Simulation summary

With vdW-DF-cx, we obtain for Co₂PtNi (Pmmm) a density of states within about 0.2 eV of the Fermi energy of 1.148 states/eV per atom, a mean carrier speed at the Fermi energy of 2.780 10⁵ m/s, a degree of spin polarisation around EF of -71.47 % and a maximum local spin moment of 1.728 μB.
Calculations on BiSbO2Se2 (Cmmm) with DFT-r2SCAN (remark: doubtful: it includes the strain energy of another functional's geometry) yield a heat of formation of -0.48 eV atom⁻¹.
With GFN1-xTB (tight binding), we obtain for Co₃PtSi₄ (R3) a G_Hill of 49.89 GPa, a VRH-averaged elastic modulus E of 134.4 GPa, an elastic stiffness constant C11 of 222.0 GPa, an elastic stiffness constant C12 of 124.0 GPa, an elastic stiffness constant C13 of 110.6 GPa and an elastic stiffness constant C33 of 186.7 GPa.
With DFT-r2SCAN, we obtain for hexagonal WO3 (P6/mmm) an atomic volume of 15.0 Å^3/atom. When it is measured, the volume is 14.99 Å³/atom (diffraction).
With DFT-PBE, we obtain for SeO₂ (P4₂/mnm) an atomic volume of 12.1 Å^3/atom. Experiment gives SeO2 (P42/mbc) a volume of 14.58 Å³/atom (139 K, diffraction).
With DFT-HSE06, we obtain for MgFe3Se4 (P-4m2) (spins alternating (110) planes) a magnetic moment of 0.00 μ_B/atom.
With DFT-PBE, we obtain for FeAl₂B₆ (R3̄m) a density of states within about 0.2 eV of the Fermi energy of 0.157 states/eV per atom, a degree of spin polarisation around EF of 72.40 % and a maximum local spin moment of 1.788 μB.
Calculations on KSbO₂S (P4mm) (+2.25% shear strain between [001] and [110]) with DFT-PBEsol (remark: doubtful) yield a density of states within about 0.2 eV of the Fermi energy of 0.303 states/eV per atom.
With DFT-PBEsol, we obtain for H₂HgSiO₄ (Pmc2₁) a calculated energy band gap of 0.82 eV.
Calculations on SnHfGe₂ (P4̄m2) with PET-OMat-S (machine-learned potential) yield a lowest q = 0 optical phonon frequency ν_opt (minus sign if imaginary) of 37.14 1/cm.
Calculations on GeBi₃SbTe₇ (P3m1) (+2.4% biaxial strain in the (0001) plane) with r²SCAN+rVV10 yield a harmonic mean of the directional hole effective masses of 0.121 m_e, a strain energy Es of 8.138 meV/atom and an average in-plane stress (tensile positive) of 1.623 GPa.
Calculations on MnFeNi₆ (P4/mmm) with SCAN (remark: doubtful: it includes the strain energy of another functional's geometry) yield a heat of formation of -0.20 eV atom⁻¹.
With GFN1-xTB (tight binding), we obtain for alpha-Ga₂O₃ (-1.2% uniaxial strain along [11-20]) a strain energy Es of 0.526 meV/atom and a longitudinal stress in uniaxial tension (+) or compression (−) of -1.249 GPa.
Calculations on Ga7Te10 (R32) (at 8 GPa) with PET-MAD-S 1.6 (machine-learned potential) yield an atomic volume of 26.5 Å^3/atom. Experiment gives Ga7Te10 (R32) at ambient pressure a volume of 31.10 Å³/atom (diffraction).
With MACE-MPA-0 (machine-learned potential), we obtain for TiTaSi4 (Amm2) (+1.5% biaxial strain in the (001) plane) a strain energy Es of 7.662 meV/atom and an average in-plane stress (tensile positive) of 5.531 GPa.
Calculations on WMoO₆ (Pm) (+2% biaxial strain in the (001) plane) with rev-vdW-DF2 (remark: doubtful) yield a conduction-band effective mass of 1.01 m_e.
With PET-OMAD-S (machine-learned potential), we obtain for NiAs2 (C2/c) (+3% uniaxial strain along [001], other dimensions held) a strain energy Es of 12.58 meV/atom and a longitudinal stress in uniaxial tension (+) or compression (−) of 7.665 GPa.
With DFT-r2SCAN, we obtain for Ta₂Nb₃N₅ (C2/m) (at 8 GPa) a maximum first-shell bond length around nitrogen of 2.247 Å and a relative change in volume ΔV/V0 of -2.337 %.
Calculations on Pb₂Bi₂Te₅ (Cm) with DFT-PBEsol yield an atomic volume of 34.8 Å^3/atom.
With SevenNet-l3i5 (machine-learned potential), we obtain for GeSO3 (P21/m) (remark: doubtful: it relaxed to a cell whose proportions differ from the given one's by over 8%) a lowest q = 0 optical phonon frequency ν_opt (minus sign if imaginary) of 54.47 1/cm.
With PBE0, we obtain for KAg2PS4 (I-42m) a calculated minimum direct band gap of 3.661 eV.
With PW91, we obtain for Mn₂PCl (P3m1) (no spin) (remark: doubtful: it includes the strain energy of another functional's geometry) an energy difference ΔE with respect to the ferromagnetically initialised state of 529.7 meV per Mn atom.
Calculations on WMoS₃Se (Cm) (-1.5% biaxial strain in the (100) plane) with GFN1-xTB (tight binding) (remark: doubtful: it relaxed to a cell whose proportions differ from the given one's by over 8%) yield an atomic volume of 17.1 Å^3/atom.
With non-SCC DFTB+LJ (tight binding), we obtain for 3R-MoS₂ (R3m) (+1.6% uniaxial strain along [11-20]) a harmonic mean of the directional hole effective masses of 0.622 m_e. Measurements on unstrained MoS2 (2H, P63/mmc) find a hole mass of 0.8 m_e (in the basal plane, 20 K, ARPES).
With revTPSS, we obtain for FeCo₂Pt (P2/m) a magnetic moment of 1.64 μ_B/atom.
Calculations on Pb₂ZrHfO₆ (P4mm) with DFT-PBE yield a conduction-band effective mass of 0.33 m_e.
Calculations on WV3SeTe7 (Pm) with r²SCAN+rVV10 yield a cell parameter a of 6.346 Å, a lattice constant b of 3.451 Å, a lattice constant c of 13.26 Å, a ρ of 7.485 g/cm3, a mean nearest-neighbour distance of 2.655 Å and a conventional unit cell angle β of 90.08 degrees.
With CHGNet 0.3.0 (machine-learned potential), we obtain for BeCe₂As₂Te (P6̄m2) (remark: doubtful: it relaxed to a cell whose proportions differ from the given one's by over 8%) an atomic volume of 30.7 Å^3/atom.
Calculations on Co₂NiSn₆ (P3̄m1) with vdW-DF-cx yield an atomic volume of 19.9 Å^3/atom.
With DFT-r2SCAN, we obtain for LaNd₃Zr₄O₁₄ (R3̄m) a maximum local spin moment of 2.677 μB.
Calculations on Sr2HfZrO6 (Pmm2) with DFT-PBEsol yield a conduction-band effective mass of 0.57 m_e.
With DFT-PBEsol, we obtain for HfMo2Cr (P2/m) (+3.38% shear strain between [010] and [100]) a density of states within about 0.2 eV of the Fermi energy of 0.842 states/eV per atom, a mean carrier speed at the Fermi energy of 4.416 10⁵ m/s, a strain energy Es of 4.495 meV/atom and a shearing stress (τ) of 2.824 GPa.